Task: estimate the HSE06@PBE result for BiGaO3(001) (C2/m, #12) (6.9 Å thick).
Answer: ionization potential 6.55 eV

Task: estimate the DFT (PBEsol) result for the (100) surface of Ga3PAs2 (Imm2) (3.9 Å film).
Answer: ionization potential 5.33 eV

Task: estimate the DFT (r2SCAN) result for Li2MgZrO4(100) (I-4m2, #119) (6.3 Å thick).
Answer: ionization potential 5.32 eV

Q: What does DFT (LDA) give for phenacite-type germanium(IV) nitride(0001) (7.7 Å thick)?
A: The ionization potential is 6.07 eV.

Q: What does DFT (LDA) give for InGaAsSb(100) (Pmm2, #25) (10.9 Å thick)?
A: The ionization potential is 4.75 eV.

Q: What does hybrid DFT (HSE06) give for Si substituting for Sb (next to 6 Se) in a sheet of Sb2Se2Te (under -1.6% of biaxial strain in its plane, 12.5% Si) (remark: doubtful)?
A: The ionization potential is 5.23 eV.

Task: estimate the HSE06@PBE result for a (10-10) slab of ZnO (zinc(II) oxide) (t ≈ 14 Å, outermost Zn atoms replaced with Cd).
Answer: ionization potential 6.47 eV

Task: estimate the hybrid DFT (HSE06) result for a freestanding sheet of PbI2 (lead(II) iodide).
Answer: ionization potential 6.68 eV

Task: estimate the DFT (LDA) result for a freestanding sheet of ScHO2 (Cmc2_1, #36) (2 layers thick).
Answer: ionization potential 5.57 eV

Task: estimate the DFT (LDA) result for a sheet of Y2GeI2 (R-3m) (2 layers).
Answer: ionization potential 4.72 eV

Task: estimate the PW91 result for PbSnTe2(110) (P4/mmm, #123) (16.2 Å thick).
Answer: ionization potential 4.30 eV

Q: What does DFT (PBEsol) give for the (110) surface plane of ZnSe (zinc(II) selenide) (10.0 Å thick)?
A: The ionization potential is 5.66 eV.
Measurements on the (110) surface of ZnSe (F-43m) find an ionisation energy of 6.82 eV ((110) face, photothreshold).

Q: What does DFT (PBEsol) give for the (001) surface of BiPO4 (Cmcm) (3.6 Å film)?
A: The ionization potential is 7.09 eV.

Q: What does DFT (r2SCAN) give for HfNbNO3(100) (P2_1, #4) (14.9 Å thick)?
A: The ionization potential is 7.28 eV.

Task: estimate the HSE06@PBE result for a freestanding sheet of HfSSe (C2/m, #12) (layer count 1).
Answer: ionization potential 6.19 eV

Task: estimate the HSEsol result for the (100) surface of YSc2InN4 (I4/mmm) (4.6 Å film).
Answer: ionization potential 4.13 eV

Q: What does DFT (PBEsol) give for the (0001) surface plane of Lu2O3 (lutetia) (P-3m1, #164) (5.6 Å thick)?
A: The ionization potential is 6.71 eV.

Task: estimate the WC result for FePtSi2(001) (P2_1, #4) (4.7 Å thick) (remark: doubtful).
Answer: ionization potential 5.05 eV

Task: estimate the DFT (LDA) result for Al3P2As(100) (Pmn2_1, #31) (7.9 Å thick).
Answer: ionization potential 5.72 eV

Q: What does PBEsol+D3(BJ) give for orthorhombic perovskite strontium stannate(001) (Pnma, #62) (11.6 Å thick)?
A: The ionization potential is 5.94 eV.
Measurements on SrSnO3 (Pnma) find an ionisation energy of 7.923 eV (film, 11 nm, in situ UPS).

Task: estimate the HSE06@PBE result for the (11-20) surface of MgZnTe2 (P3m1) (8.8 Å film).
Answer: ionization potential 6.08 eV

Q: What does DFT (r2SCAN) give for ordered Sc0.6In0.4N(100) (C2/m, #12) (18.4 Å thick)?
A: The ionization potential is 5.18 eV.

Q: What does DFT (LDA) give for the (100) surface of stishovite (SiO2) (P42/mnm) (10.5 Å film)?
A: The ionization potential is 8.89 eV.
In the lab, SiO2 (amorphous) shows an ionisation energy of 9.4 eV.

Q: What does revTPSS give for a freestanding sheet of 2H-WSSe (4 layers thick) (remark: doubtful: the smearing may have much effect on the result)?
A: The ionization potential is 3.40 eV.